Simulation summary

crystal	symmetry	system	functional	remark	result	measured
Co₄AgFe	Pmm2	-	PBEsol+DMFT	-	maximum PM-phase persistent d-shell moment 2.273 μ_B; largest unscreened (instantaneous) d-shell local moment 2.606 μ_B	-
RaPtCl₆	R3̄m	+1.5% biaxial strain in the (0001) plane	DFT-PBEsol	-	absorption edge at α = 10 μm⁻¹ 2.318 eV; power reflection coefficient at 589 nm 23.16 %; n(589 nm) 2.838; extinction coefficient κ (λ = 589 nm) 0.212; n(193 nm) 1.865; extinction coefficient κ (λ = 193 nm) 0.336	-
wurtzite ZnTe	P63mc	+1% uniaxial strain along [11-20]	DFT-r2SCAN	-	theoretical bandgap energy 1.79 eV	ZnTe (P63mc): band gap 2.3 eV (nanostructure, micro-photoluminescence of single nanowires at room temperature)
Ba2PbMoO6	I4/m	-	DFT-PBEsol	-	cell volume per atom 15.7 Å³ per atom	-
Ag₃Ru₄	R3̄m	-	vdW-DF2	-	electronic DOS in a window of about ±0.2 eV centered on the Fermi energy 1.133 states/eV per atom	-
Y3RuSn3Ge2	P-62m	-	r2SCAN+rVV10	-	electronic DOS in a window of about ±0.2 eV centered on the Fermi energy 0.504 states/eV per atom	-
Bi₂RuFeO₆	P4/mmm	-	DFT-PBEsol	-	net magnetic moment μ 0.54 μB/atom	-
KLuS₂	R3̄m	-	DSH	-	theoretical smallest valence-to-conduction band gap at the same k-point 5.042 eV	-
LaZrAs₂	R3̄m	-	DFT-r2SCAN	-	cell volume per atom 24.3 Å³ per atom	-
YAg₂Si₂	I4/mmm	-	DFT-r2SCAN	-	elastic stiffness constant C33 181.0 GPa; elastic stiffness constant C44 70.10 GPa; isotropic Poisson ratio (VRH) 0.273; longitudinal sound velocity v_l (polycrystalline) 5.283 km/s; speed of sound (shear waves, polycrystal) 2.951 km/s; θ_D from elastic constants 370.7 K	-
InTe	Fm3̄m	-	rev-vdW-DF2	-	bulk modulus K 43 GPa	bulk modulus 69.7 GPa (6-coordinate)
InBPAs	Pmn2₁	-	DFT-PBEsol	-	θ_D from elastic constants 408.5 K	-
NaLaTi₂O₆	R3	-	PBEsol+U	doubtful	electron band mass 0.97 m_e	-
CrNi2Al	Fm-3m	-	PET-OMat-S (machine-learned potential)	-	formation energy per atom -0.25 eV per atom	-
MnAgIn₂Te₄	I4̄2m	-3% biaxial strain in the (001) plane	PET-OMat-S (machine-learned potential)	-	energy relative to the unstrained structure 5.422 meV/atom; mean in-plane normal stress in the tension-positive convention -0.801 GPa	-
SrMoS3	Pm-3m	-	DFT (LDA)	-	electronic DOS in a window of about ±0.2 eV centered on the Fermi energy 0.536 states/eV per atom	-
SrCuGe	P6₃/mmc	-	MS0	-	electronic DOS in a window of about ±0.2 eV centered on the Fermi energy 0.616 states/eV per atom	-
Co3Ge2S2	R-3m	-	DFT (LDA)	-	electronic DOS in a window of about ±0.2 eV centered on the Fermi energy 0.635 states/eV per atom; spin polarization near E_F 10.86 %; maximum atom-resolved spin moment 0.127 μ_B	-
Nb₅W₂	R3̄m	-	OFR2	-	electronic DOS in a window of about ±0.2 eV centered on the Fermi energy 1.031 states/eV per atom	-
SrRuFeO₆	P3̄1c	-4.5% biaxial strain in the (0001) plane	DFT-HSE06	-	out-of-plane strain ε_⊥ for the (0001) orientation 4.403 %	-
CsNaTeSe	P3m1	-	DFT-HSE06	-	theoretical bandgap energy 1.31 eV	-
naphthalene (C₁₀H₈)	-	-	PBEsol+D3	-	theoretical bandgap energy 3.05 eV	optical gap 3.9 eV (lowest singlet exciton)
ScNb2O6	P21/c	-	DFT-PBEsol	-	electronic DOS in a window of about ±0.4 eV centered on the Fermi energy 0.384 states/eV per atom	-
Ir₂CuAl	P4/mmm	-	DFT-r2SCAN	-	bulk modulus K 256 GPa	-